1. rhombohedral bismuth selenide (No. 166): rVV10 ΔHf -0.4 eV per atom [experimental value: formation enthalpy -33.5 kcal/mol (298 K, high-temperature calorimetry)]
2. SrMgF4 (P21): r2SCANh ΔHf -4.1 eV per atom
3. Zn₃As₂ (zinc arsenide) (No. 137): DFT-r2SCAN ΔHf -0.2 eV per atom [experimental value: formation enthalpy -136 kJ/mol, or -0.282 eV/atom]
4. bromargyrite (silver bromide): LAK ΔHf -0.6 eV per atom [experimental value: formation enthalpy -100.4 kJ/mol (298.15 K)]
5. weissbergite (thallium antimony sulfide): DFT-r2SCAN ΔHf -0.4 eV per atom
6. beta-CdTeO3 (Pnma): RPBE (remark: it relaxed far from the starting structure) ΔHf -1.0 eV per atom [experimental value: CdTeO3 (amorphous): formation enthalpy -618 kJ/mol, or -1.28 eV/atom]
7. LiAlO₂ (lithium aluminate) (No. 92): HSEsol ΔHf -2.9 eV per atom [experimental value: formation enthalpy -1190 kJ/mol (298 K, Kubaschewski's thermochemical tables)]
8. K₂CuGa₃Se₆ (No. 15): PBE0 ΔHf -1.0 eV per atom
9. MoF₅ (molybdenum pentafluoride) (No. 12): DFT-r2SCAN ΔHf -2.7 eV per atom [experimental value: formation enthalpy -1387.4 kJ/mol (monoclinic, 298 K)]
10. rhombohedral CsGeCl3 (R3m): RPBE (remark: it relaxed far from the starting structure) ΔHf -1.4 eV per atom
11. cubic boron antimonide: DFT-r2SCAN ΔHf 0.3 eV per atom
12. Th7Rh3 (P63mc): HSEsol ΔHf -0.7 eV per atom [experimental value: formation enthalpy -757.3 kJ/mol (hexagonal, 298 K)]